First-principles data

BaSm2Te4 (space group Pnma) was studied in HSE06 hybrid DFT (remark: 4f levels left out), where its computed band gap equals 1.3 eV. Within DD-RSH-CAM with spin-orbit coupling, CaSn3S4 (space group Pm) is found to have a computed band gap of 0.6 eV. O$_5$PbTi$_2$ (space group Pmmn) was studied in HSE06 hybrid DFT, where its computed band gap equals 3.8 eV. F$_6$NpTl$_2$ (space group Cmcm) was studied in r2SCAN meta-GGA, where its computed band gap equals 1.6 eV. Ca$_7$O$_{48}$PbPd$_8$Te$_8$ (space group P-3) was studied in r²SCANh, where its computed band gap equals 2.5 eV. Within HSE06+D3, Cd$_5$SeTe$_4$ (space group P3m1) is found to have a computed band gap of 1.2 eV. Measurements on Cd5SeTe4 (alloy, F-43m) find a band gap of 1.43 eV (photoluminescence). Within evGW0, BiGeTe$_3$ (space group R-3) is found to have a computed band gap of 0.7 eV. Within HSE06 hybrid DFT, As$_2$O$_3$ (arsenic trioxide) (space group P2$_1$) is found to have a computed band gap of 4.6 eV. As measured, As2O3 (phase not stated) has a band gap of 4.0 eV. Within HSEsol, GaN$_4$PZn$_2$ (space group I-4) is found to have a computed band gap of 4.0 eV. Within HSE06 hybrid DFT, zinc-blende GeSi is found to have a computed band gap of 1.1 eV. When Si0.5Ge0.5 (alloy, amorphous) is measured, the optical gap is 1.43 eV (film, hydrogenated a-Si,Ge:H, about 50 at.% Ge, magnetron sputtered, Tauc plot). Within HSE06 hybrid DFT, Bi$_{11}$In$_{20}$MoSe$_{48}$ (space group P1) is found to have a computed band gap of 1.8 eV. IO$_2$PbSb (space group I4mm) was studied in evGW0, where its computed band gap equals 2.6 eV. Measurements on IO2PbSb (alloy, I4/mmm) find a band gap of 2.48 eV (UV/Vis diffuse reflectance). Be$_4$MgTe$_5$ (space group P3m1) was studied in G0W0 with spin-orbit coupling, where its computed band gap equals 2.8 eV. AgGaTe$_2$ (silver gallium telluride) (space group I-42d) was studied in DD-RSH-CAM with spin-orbit coupling, where its computed band gap equals 1.3 eV. In experiments on it, the band gap is 1.32 eV (chalcopyrite, 300 K). Sr11PbV24O72 (space group Pm) was studied in HSE06 hybrid DFT, where its computed band gap equals 3.8 eV. Within HSE06 hybrid DFT, Mg2SeS (space group I-42d) is found to have a computed band gap of 4.0 eV. Within r²SCAN+rVV10, Ga$_2$O$_7$Sb$_2$Sr (space group R32) is found to have a computed band gap of 3.5 eV. 2H-molybdenum ditelluride was studied in G0W0 with spin-orbit coupling, where its computed band gap equals 1.1 eV. In experiments on it, the band gap is 1.0 eV (single crystal, resistivity versus temperature). Na5YO4 (space group Pbca) was studied in HSEsol, where its computed band gap equals 3.9 eV. farringtonite (magnesium phosphate) was studied in HSE06 hybrid DFT, where its computed band gap equals 7.2 eV. Within HSE06 hybrid DFT, Gd$_2$MgO$_4$ (space group Pnma) is found to have a computed band gap of 4.6 eV. Within GW (G₀W₀@r²SCAN), Ca3AlN3 (space group P21/c) is found to have a computed band gap of 4.0 eV. Within r²SCAN+U, CuNb$_{18}$O$_{36}$Ti$_5$ (space group P1) is found to have a computed band gap of 0.0 eV. Within HSE06 hybrid DFT, CsCuNd$_2$Se$_4$ (space group Cmcm) (remark: 4f levels left out) is found to have a computed band gap of 1.6 eV. Ba$_3$O$_{12}$SrZr$_4$ (space group I4/mmm) was studied in HSE06 hybrid DFT, where its computed band gap equals 4.7 eV. Within r²SCAN+rVV10, Mo$_7$OsS$_{16}$ (space group Amm2) is found to have a computed band gap of 0.4 eV. Within HSE06 hybrid DFT, Ag$_2$GaInSe$_2$Te$_2$ (space group C2) is found to have a computed band gap of 1.1 eV. Within HSE06 hybrid DFT, O$_9$Sb$_2$Si$_3$ (space group P6$_3$/m) is found to have a computed band gap of 5.5 eV. CuS$_{32}$Ti$_{15}$ (space group Cm) was studied in HSE06 hybrid DFT, where its computed band gap equals 0.5 eV. Within HSE06 hybrid DFT, F$_{32}$Ge$_7$In (space group I-43m) is found to have a computed band gap of 0.0 eV. GaInTe$_3$ (space group Cc) was studied in HSE06 hybrid DFT, where its computed band gap equals 1.4 eV. Within r2SCAN meta-GGA, AuGd$_2$Ge (space group Amm2) is found to have a computed band gap of 0.0 eV.